Calculated properties

Calculations on 1T-HfSe₂ (P3̄m1) ((0001)-plane biaxial strain: -3.6%) with HSE06+D3(BJ) yield a computed bandgap of 0.52 eV. In experiments on unstrained HfSe2 (P-3m1), the band gap is 1.24 eV (300 K, transmittance and thermoreflectance).